Calculated properties

With r²SCAN, we obtain for hexagonal Li2NbTe4V (P-6m2, #187) (remark: doubtful: the gap is so narrow that the bands may be inverted) a conduction-band effective mass of 0.91 m0. With GGA-PBEsol, we obtain for monoclinic C13H11Br2N2Sb (Cm, #8) (under biaxial strain of +1% in the (001) plane) (remark: doubtful: the cell may not be fully relaxed) a conduction-band effective mass of 3.49 m0. Calculations on orthorhombic AlGaInN3 (I2_12_12_1, #24) with GGA-PBEsol yield a conduction-band effective mass of 0.16 m0. Calculations on trigonal Ca3STe2 (P-3m1, #164) with DFT-LDA yield a conduction-band effective mass of 0.38 m0. With HSE, we obtain for Si3CO8 (C2) a conduction-band effective mass of 0.58 m0. With vdW-DF, we obtain for rhombohedral Ge6Se8Sn (R-3, #148) a conduction-band effective mass of 0.79 m0. Calculations on hexagonal molybdenum diselenide (P-6m2, #187) (at a pressure of 1.5 GPa) with DFT-LDA yield a conduction-band effective mass of 0.58 m0. Experimentally, MoSe2 (1H monolayer, P63/mmc) has an electron mass of 0.8 m_e (monolayer, temperature dependence of Shubnikov-de Haas oscillation amplitude). Calculations on rhombohedral Ge3Mg4Se5Te2 (R3m, #160) (under biaxial strain of -3% in the (0001) plane) with r²SCAN yield a conduction-band effective mass of 0.27 m0. With DFT-LDA, we obtain for trigonal Al2Mg2Se5 (P-3m1, #164) a conduction-band effective mass of 0.18 m0. With HSE06+D3(BJ), we obtain for monoclinic C12H8AuN5O3 (C2, #5) (under biaxial strain of -1.5% in the (001) plane) a conduction-band effective mass of 2.09 m0. With AM05, we obtain for cubic double perovskite strontium aluminum niobate (under biaxial strain of -3% in the (001) plane) a conduction-band effective mass of 0.81 m0. Calculations on tetragonal Cl2HK (I4/mcm, #140) with mBJ yield a conduction-band effective mass of 1.51 m0.